Computed values

Formula & Symmetry & Functional & Volume [Å³/atom] & measured \\
\hline
Sn$_{2}$Mn & I4/mcm & vdW-DF2 & 23.8 & volume = 19.94 Å³/atom (157 K, diffraction) \\
LaIr2 & Fd-3m & r2SCAN+D4 & 18.9 & volume = 18.92 Å³/atom (diffraction) \\
Cu3Au-type Cu$_{3}$Pt & - & HSE06+D3 & 12.1 & - \\
pyrochlore Zr$_{2}$Nd$_{2}$O$_{7}$ & - & r2SCAN+rVV10 & 13.8 & volume = 13.86 Å³/atom (diffraction) \\
rocksalt YbSe & Fm$\bar{3}$m & r2SCAN+rVV10 & 24.2 & volume = 26.09 Å³/atom (diffraction) \\
CuDyGe & P6$_{3}$mc & PBE0 & 18.8 & - \\
perovskite YTiO3 & Pnma & revTPSS & 11.5 & volume = 11.47 Å³/atom (127 K, diffraction) \\
GdRh2Si2 & I4/mmm & rev-vdW-DF2 & 16.5 & - \\
L12 ScPt3 & Pm-3m & revTPSS & 15.5 & volume = 15.50 Å³/atom (diffraction) \\
IrEuGe$_{3}$ & I4mm & HSE06+D3 & 18.9 & - \\
tolbachite (CuCl2) & C2/m & r2SCAN+D3 & 21.4 & volume = 21.92 Å³/atom (diffraction) \\
K$_{2}$SO$_{4}$ & Pnma & BEEF-vdW & 16.7 & volume = 15.36 Å³/atom (200 K, diffraction) \\
wolframite TaInO$_{4}$ & - & LAK & 12.3 & volume = 11.98 Å³/atom (diffraction) \\
rutile-type IrO$_{2}$ & - & PBEsol & 10.5 & volume = 10.68 Å³/atom (diffraction) \\
trigonal Te & P3$_{1}$21 & HSEsol & 33.5 & volume = 33.99 Å³/atom (diffraction) \\
Fe2MnGa & Fm-3m & rVV10 & 11.7 & - \\